Computed values

When unstrained Li2BaSiO4 (P63cm) is measured, the volume is 12.55 Å³/atom (298 K, diffraction). Within r2SCAN, barium lithium orthosilicate in I-42m ((100) biaxial strain, ε = -2%) is found to have a volume per atom of 12.1 Å³ per atom.

Within PET-OMat-S (machine-learned potential), TlY2CsTe4 in P-6m2 ((0001) biaxial strain, ε = -1.2%) is found to have a volume per atom of 37.0 Å³ per atom.

Within r2SCAN, GaCo2Mg2 in Immm (remark: doubtful) is found to have a volume per atom of 15.3 Å³ per atom.

Within PET-OMAD-S (machine-learned potential), L12 Ir3Sc in Pm-3m (under 2 GPa pressure) is found to have a volume per atom of 14.7 Å³ per atom.

GaAsO3 in R3m was studied in PBEsol0+SOC, where its volume per atom equals 12.1 Å³ per atom.

In7P4Sb3 in R3m was studied in r2SCAN, where its volume per atom equals 29.6 Å³ per atom.

Within r2SCAN, Sn2Ga5 in C2/m is found to have a volume per atom of 21.0 Å³ per atom.

PbSr3H2 in Cmcm was studied in r2SCAN, where its volume per atom equals 27.5 Å³ per atom.

TlLiKAs in R3m was studied in PBEsol, where its volume per atom equals 27.7 Å³ per atom.

Al5ScAs5Se in P1 was studied in PET-OMat-S (machine-learned potential), where its volume per atom equals 19.2 Å³ per atom.

Within HSE06, SnIn2Au4Ca in R-3m is found to have a volume per atom of 21.6 Å³ per atom.

Within SevenNet-l3i5 (machine-learned potential), Sn2Ge3STe4 in C2/m is found to have a volume per atom of 27.9 Å³ per atom.